DFT results

HISS gives CS$_{2}$ (P4$_{2}$/mnm, #136) (at 2 GPa) an electron effective mass m* of 0.77 m_e.

DFT-PBEsol gives Fe3Ir (P4/mmm) (+1.2% biaxial strain in the (001) plane) a DOS within ~0.2 eV of E$_{F}$ of 0.757 states/eV per atom, a Fermi velocity averaged over the Fermi surface of 3.173 10⁵ m/s, a spin polarization near the Fermi level of -5.95 %, a maximum local spin moment of 2.700 Bohr magnetons, a strain energy E$_{s}$ of 2.781 meV atom⁻¹ and an avg. in-plane stress (+ = tension) of 3.208 GPa.

DFT (LDA) gives CoTi (Pnma, #62) a DOS within ~0.2 eV of E$_{F}$ of 0.832 states/eV per atom.

PET-OMat-S+D3(BJ) (machine-learned potential) predicts that MgZnHg4S6 (Cm) has a Hill-averaged shear modulus G$_{H}$ of 17.95 GPa, a polycrystalline Young's modulus (Hill) of 48.90 GPa, a VRH Poisson's ratio of 0.362, a polycrystalline longitudinal elastic wave velocity v$_{l}$ of 3.650 km s⁻¹, an aggregate shear-wave velocity V$_{S}$ of 1.696 km s⁻¹ and a Θ$_{D}$ (elastic) of 197.0 K.

HSE06+D3(BJ) predicts that C4H10N2S4 (P21/c) (+3% shear strain between [010] and [001]) has a theoretical energy gap of 1.3 eV.

DFT-r2SCAN predicts that Nb$_{4}$Ti (C2/m, #12) (-1.6% uniaxial strain along [100]) has a DOS within ~0.2 eV of E$_{F}$ of 1.410 states/eV per atom, a strain energy E$_{s}$ of 2.012 meV atom⁻¹ and an axial stress under uniaxial loading (tensile positive) of -1.941 GPa.

When TiCdO3 (Pna21) is measured, the volume is 11.03 Å³/atom (diffraction). DFT (LDA) gives ferroelectric perovskite TiCdO$_{3}$ (Pna2$_{1}$, #33) a volume per atom of 11 Å³/atom.

rSCAN gives Sr$_{3}$TeS$_{6}$ (C2/m, #12) (remark: doubtful: it includes the strain energy of another functional's geometry) an enthalpy of formation of -1.2 eV atom⁻¹.

MACE-MPA-0 (machine-learned potential) gives ordered Hg$_{0.5}$Cd$_{0.5}$S$_{0.75}$Se$_{0.25}$ (P4/mmm, #123) an enthalpy of formation of -0.2 eV atom⁻¹.

HSE06+BSE gives ZrGeO4 (I41/a) (+4.5% shear strain between [100] and [001]) an exciton binding energy (lowest direct state) of 0.477 eV, a lowest dipole-allowed exciton energy of 5.434 eV and a refractive index at 589 nm including excitonic effects of 2.187.

HISS predicts that VTa$_{3}$O$_{8}$ (I-42m, #121) has a maximum local spin moment of 1.825 Bohr magnetons.

SevenNet-0 (machine-learned potential) predicts that AlGeTaO6 (P42nm) has a compression modulus of 210 GPa.